Calculated properties

formula  symmetry  system  lab value  functional  remark  result
hexagonal Pd$_{2}$Co$_{3}$In$_{3}$  P$\bar{6}$2m  -  -  r²SCAN  -  enthalpy of formation -0.01 eV per atom
orthorhombic Ir$_{3}$Fe$_{3}$Pd  Cmcm  on the lattice of Ir3Fe3Ni  -  PBEsol+DMFT  -  theoretical band gap 0.00 eV
monoclinic Co$_{5}$Ni$_{7}$  C2/m  -  -  r²SCAN  doubtful: it includes the strain energy of another functional's geometry  enthalpy of formation -0.01 eV per atom
triclinic HgGaAlSe$_{3}$Te  P1  -  -  HSE  -  Debye temperature from elastic constants 205.5 K
monoclinic RbKAgAs  P2$_{1}$/m  -  -  HSE  -  crystal density 3.978 g cm⁻³; mean nearest-neighbour distance 3.014 Å; a-axis length 6.422 Å; unit-cell parameter b 6.174 Å; c-axis length 6.680 Å; β (conventional cell) 104.4 deg
rhombohedral LiVSe$_{2}$  R3m  +0.75% biaxial strain in the (0001) plane  -  mBJ  -  electron effective mass m* 0.95 m₀
C6H10Br2N2Pt  P21/c  -  -  optB88-vdW  doubtful  harmonic mean of the directional hole effective masses 5.702 m₀
tetragonal mercury tungstate  I4$_{1}$/a  -  -  mBJ  doubtful  harmonic mean of the directional hole effective masses 2.801 m₀
orthorhombic Co$_{3}$Pt$_{2}$PdNi$_{2}$  Pmmm  -  -  GGA-PBEsol  -  volume 12.2 Å^3/atom
monoclinic Zr$_{3}$Nb$_{5}$Si$_{8}$  Pm  -  -  PET-MAD-S 1.6 (machine-learned potential)  -  min. optical phonon freq. at Γ (imag. as negative) 118.2 cm⁻¹
monoclinic SbGa$_{3}$N$_{2}$As$_{2}$  Cm  at 3 GPa  -  OFR2  -  electronic density of states near the Fermi level (within about 0.2 eV) 0.204 states/eV per atom
cubic Nb$_{3}$Ru  Pm$\bar{3}$n  -  -  WC  -  electronic density of states near the Fermi level (within about 0.2 eV) 0.731 states/eV per atom
La2BiAs  P4/mmm  at 1.5 GPa  -  r2SCAN+rVV10  -  electronic density of states near the Fermi level (within about 0.2 eV) 0.070 states/eV per atom
CSe2  Pnma  -  -  GW (G0W0@HSE06)  -  theoretical smallest valence-to-conduction band gap at the same k-point 4.267 eV
triclinic C$_{8}$H$_{10}$N$_{2}$O$_{6}$  P1  at 4.5 GPa  -  evGW0@r2SCAN  -  theoretical band gap 5.22 eV
tetragonal Zr$_{8}$Cu$_{2}$FeNi  P422  -  -  LDA  -  electronic density of states near the Fermi level (within about 0.4 eV) 1.273 states/eV per atom
rhombohedral B$_{2}$Al$_{5}$As$_{4}$Bi$_{3}$  R3m  -  -  SCAN+rVV10  -  electronic density of states near the Fermi level (within about 0.4 eV) 0.120 states/eV per atom
orthorhombic Hf$_{2}$TaTiO$_{8}$  C222  -  -  r²SCAN  -  volume 13.3 Å^3/atom
tetragonal TaPd$_{6}$Al  P4/mmm  -  -  r²SCAN  -  volume 14.9 Å^3/atom
PtS2  P63mc  on the lattice of PbS2  -  r2SCAN+rVV10  -  electron effective mass m* 0.41 m₀
tetragonal tungsten(VI) oxide  P$\bar{4}$2$_{1}$m  -2.4% uniaxial strain along [001]  unstrained WO3 (P21/c): band gap 2.7 eV (indirect)  M06-SX  doubtful: the cell's symmetry or starting geometry may have kept it from a lower structure  theoretical band gap 3.21 eV
monoclinic potassium pentaselenide  C2/m  at 1 GPa  -  GGA-PBEsol  -  volume 26.6 Å^3/atom
anatase titanium dioxide  I4$_{1}$/amd  -  electron mass 1 m_e (anatase, approximate)  HSE  -  electron effective mass m* 0.61 m₀
Y2ZrC3  P-3m1  on the lattice of Y2ZrN3  -  r²SCAN  -  theoretical band gap 0.00 eV
tetragonal Fe$_{4}$TiSi$_{3}$  P4/mmm  +2% biaxial strain in the (001) plane  -  MACE-MPA-0 (machine-learned potential)  -  volume 11.1 Å^3/atom
hexagonal GaSeF  P6$_{3}$mc  -  -  r²SCAN  -  min. optical phonon freq. at Γ (imag. as negative) -47.23 cm⁻¹
Hf3VS4Se4  P-3m1  -  -  r2SCAN+D3(BJ)  -  net spin moment 0.09 μB/atom
monoclinic HfNiSi$_{3}$  P2/m  +1.6% biaxial strain in the (100) plane  -  vdW-DF-cx  -  electronic density of states near the Fermi level (within about 0.2 eV) 0.204 states/eV per atom
monoclinic Cr$_{3}$AgSe$_{8}$  C2/m  -  -  GGA-PBEsol  -  d$_{avg}$ (Se site to first-shell neighbours) 2.219 Å
monoclinic BTO  P2$_{1}$/m  -  BaTiO3 (P4mm): band gap 3.55 eV (polycrystal, optical band gap)  B3LYP  -  theoretical band gap 5.62 eV
orthorhombic RuCo$_{4}$Ni$_{3}$  Pmm2  -  -  GGA-PBEsol  -  bulk elastic modulus 245 GPa
monoclinic Cu$_{2}$CdSnS$_{3}$Se  Cm  Cm order with 50% unlike pairs  -  r2SCAN-L  -  theoretical band gap 0.00 eV